First-principles data

Compound; Symmetry; Theory; Strongest Raman line [cm-1]; Strongest Raman line percent of area; Strongest Raman line efficiency [×10⁻⁹ per cm per sr]; Total Raman efficiency [×10⁻⁹ per cm per sr]; Mean electronic permittivity; observed
Al2Se2S; Imm2; r2SCAN+rVV10 and r2SCAN; 141; 40; 690; 1700; 5.08; -
La3CuSnSe7; P63; r2SCAN+rVV10 and r2SCAN; 199; 43; 4800; 11000; 8.10; -
MgBeSn2As4; I-4; r2SCAN+rVV10 and r2SCAN; 176; 28; 13000; 45000; 10.96; -
ZnP2; Pna21; DFT (r2SCAN); 422; 26; 710; 2800; 8.94; -
La2O2(SeO3); Pc; DFT (r2SCAN); 820; 17; 160; 950; 3.67; -
MgZnSe2; Cm; r2SCAN+rVV10 and r2SCAN; 70; 25; 23; 92; 5.19; -
Y5ScN6; C2/m; DFT (r2SCAN); 586; 23; 160; 710; 9.74; -
Pb2ZrTiO6; P4mm; DFT (r2SCAN); 51; 28; 900; 3200; 5.78; PbZr0.5Ti0.5O3 (perovskite, P4mm): electronic permittivity 5.64 (film, spectroscopic ellipsometry)
Se; C2221; r2SCAN+rVV10 and r2SCAN; 185; 40; 28000; 69000; 7.90; Se (amorphous): electronic permittivity 6.6 (298 K)
ordered Mg0.2Zn0.8O; P3m1; DFT (r2SCAN); 92; 24; 19; 80; 3.95; -
AgZn2InTe4; I-42m; r2SCAN+rVV10 and r2SCAN; 128; 43; 3800; 9000; 8.69; -
Y7ScO12; C2/c; DFT (r2SCAN); 378; 19; 45; 230; 3.82; -
3R-MoSe2; -; r2SCAN+rVV10 and r2SCAN; 248; 79; 4100; 5100; 13.00; MoSe2 (2H, P63/mmc): electronic permittivity 17.1 (in the basal plane, infrared reflectivity)
perovskite BaZrS3; -; r2SCAN+rVV10 and r2SCAN; 217; 20; 580; 2900; 8.26; -
ZrNbO4F; P2221; DFT (r2SCAN); 813; 30; 520; 1700; 4.27; -
P2TeO7; P-1; r2SCAN+rVV10 and r2SCAN; 301; 17; 170; 960; 3.25; -
La3Y13O24; P1; DFT (r2SCAN); 355; 13; 34; 270; 3.82; -
Ca2MgO3; P-3m1; DFT (r2SCAN); 320; 47; 11; 23; 3.45; -
BaSrMgAsP; Cmc21; r2SCAN+rVV10 and r2SCAN; 96; 11; 240; 2300; 7.50; -
AgScO2; P63/mmc; DFT (r2SCAN); 399; 42; 110; 270; 5.38; -
ordered SiSe1.5S0.5; Cm; r2SCAN+rVV10 and r2SCAN; 297; 37; 1000; 2700; 4.55; -
Ca4DyO(BO3)3; Cm; DFT (r2SCAN); 940; 15; 11; 78; 3.03; -
Cu2MoS4; P-42m; r2SCAN+rVV10 and r2SCAN; 443; 48; 3100; 6600; 6.38; -
MgGa2TeSe3; P1; r2SCAN+rVV10 and r2SCAN; 126; 39; 2400; 6100; 6.39; -
weberite-type Ho3TaO7; -; DFT (r2SCAN); 801; 23; 120; 540; 4.21; -
defect chalcopyrite CdIn2Te4; -; r2SCAN+rVV10 and r2SCAN; 98; 61; 15000; 25000; 8.45; -
YTa(PO4)2(SO4); Cc; DFT (r2SCAN); 1000; 11; 41; 390; 2.76; -
cristobalite-like GeSe2; I-42d; r2SCAN+rVV10 and r2SCAN; 180; 57; 7600; 13000; 6.93; -
InAlSnF6; Cm; r2SCAN+rVV10 and r2SCAN; 65; 27; 82; 300; 3.08; -
ordered MgTe0.75Se0.25; P-4m2; r2SCAN+rVV10 and r2SCAN; 287; 59; 78; 130; 4.83; -
Cd3Se2S; Cc; r2SCAN+rVV10 and r2SCAN; 131; 18; 52; 280; 6.17; -
BeCdGe2P4; I-4; DFT (r2SCAN); 303; 33; 4700; 14000; 10.39; -